DFT results

* alpha-germanium selenide (space group Pnma), nanosheet, layer count 3: HSE06@PBE theoretical band gap 1.39 eV; vs measured: GeSe (Pnma): band gap 1.26 eV (nanostructure, 4 layers, diffuse reflectance)
* ordered InP0.25As0.75 (space group Pmm2): r2SCAN+D3(BJ) (remark: doubtful: so small a gap may close between the k-points) theoretical band gap 0.06 eV
* YAl3O6 (space group R3): PBEsol theoretical band gap 5.19 eV
* Nb2CP MAX phase: rev-vdW-DF2 theoretical band gap 0.00 eV
* MoSeTe (space group P3m1), sheet, 1 layer: PBE+D3(BJ) theoretical band gap 1.36 eV
* MnCo2Pd(110) slab (space group P4mm), film thickness 5.8 Å: PBE theoretical band gap 0.00 eV
* Hf3SiO8 (space group Cmmm): PBE0@PBE theoretical band gap 5.38 eV
* CdTeMoO6 (space group P-421m), nanosheet, layer count 2: PBE+D3(BJ) theoretical band gap 3.14 eV; vs measured: bulk CdTeMoO6 (tetragonal, P-421m): band gap 3.59 eV